Calculated properties

Q: What does HSE06 give for RbKHo2S4 [C2/m]?
A: The magnetic moment per atom is 1.00 μB per atom.

Task: estimate the PBEsol result for Al₂NiRu [P4/mmm, tetragonal] (-1.5% [100] uniaxial strain, lateral dimensions fixed).
Answer: D(E) averaged from about 0.2 eV below to about 0.2 eV above EF 0.346 states/eV per atom, average vF 5.353 10⁵ m/s, strain energy 2.625 meV atom⁻¹ and stress along the uniaxial loading direction (positive for tension) -4.713 GPa

Task: estimate the rev-vdW-DF2 result for S₂Se₂VW [P3m1, trigonal].
Answer: ΔHf -0.82 eV per atom

Q: What does PBEsol give for Al5P4As [Imm2] (-3% uniaxial strain along [100], other dimensions held)?
A: The hole eff. mass (directional harmonic avg.) is 0.418 m0, the strain energy is 9.479 meV atom⁻¹ and the stress along the uniaxial loading direction (positive for tension) is -4.858 GPa.

Q: What does HSE06 give for O₄PY [I4₁/amd, tetragonal] (lattice parameters set to ScPO₄ values)?
A: The computed min. direct gap is 8.883 eV.
Experiment gives unstrained O4PY (I41/amd) an optical gap of 8.55 eV (powder, 7 K, exciton peak in VUV luminescence excitation spectrum).

Task: estimate the PBEsol result for HfO₆Sr₂Zr [Cm, monoclinic].
Answer: relative energy vs. the Amm2 polymorph 0.12 meV atom⁻¹

Task: estimate the rVV10 result for ZrMo5N6 [C2/m] (remark: doubtful: it includes the strain energy of another functional's geometry).
Answer: ΔHf -0.58 eV per atom

Task: estimate the PBE result for B2 CuZn (remark: doubtful).
Answer: average vF 13.54 10⁵ m/s